Calculated properties

phenakite-type Li2BeF4 by r2SCAN => volume per atom 10.8 Å³ per atom; vs experimental value: volume = 10.82 Å³/atom (diffraction)
CsCl-type YIr by PBE => volume per atom 20.2 Å³ per atom; vs experimental value: volume = 19.65 Å³/atom (diffraction)
ThOS (P4/nmm, no. 129) by AM05 => volume per atom 17.3 Å³ per atom; vs experimental value: volume = 17.66 Å³/atom (diffraction)
alpha-CoI2 (P-3m1) by r2SCAN0 => volume per atom 33.4 Å³ per atom
SrAl2O4 (P2_1, no. 4) by vdW-DF-cx => volume per atom 13.7 Å³ per atom; vs experimental value: volume = 13.71 Å³/atom (diffraction)
L21 Ru2VSi by LDA => volume per atom 12.4 Å³ per atom
C49 ZrSi2 by PBE+D3 => volume per atom 16.2 Å³ per atom; vs experimental value: volume = 16.79 Å³/atom (diffraction)
foordite (SnNb2O6) by revPBE+D3 => volume per atom 13.0 Å³ per atom; vs experimental value: volume = 12.87 Å³/atom (diffraction)
Ca5(PO4)3F (P63/m) by HSE06+D3 => volume per atom 12.1 Å³ per atom; vs experimental value: volume = 12.52 Å³/atom (diffraction)
CsLu7S11 (Cmce, no. 64) by vdW-DF2 => volume per atom 26.9 Å³ per atom; vs experimental value: volume = 25.13 Å³/atom (293 K, diffraction)
defect chalcopyrite HgIn2Se4 by revTPSS => volume per atom 29.2 Å³ per atom; vs experimental value: volume = 28.00 Å³/atom (diffraction)
NaB3O5 (P2_1/c, no. 14) by revPBE => volume per atom 12.1 Å³ per atom; vs experimental value: volume = 11.12 Å³/atom (diffraction)
NiSO4 (Cmcm, no. 63) by rVV10 => volume per atom 10.9 Å³ per atom; vs experimental value: volume = 10.68 Å³/atom (diffraction)
claudetite (As2O3) (P2_1/c, no. 14) by BEEF-vdW => volume per atom 18.9 Å³ per atom; vs experimental value: volume = 16.56 Å³/atom (diffraction)
CaC2 (I4/mmm, no. 139) by PBEsol => volume per atom 15.4 Å³ per atom; vs experimental value: CaC2 (P-1): volume = 16.32 Å³/atom (diffraction)
C15 TaCo2 (Fd-3m, no. 227) by PET-OMATPES (a learned potential that was trained on r2SCAN), at its own relaxed structure and not DFT's => volume per atom 12.4 Å³ per atom; vs experimental value: volume = 12.59 Å³/atom (diffraction)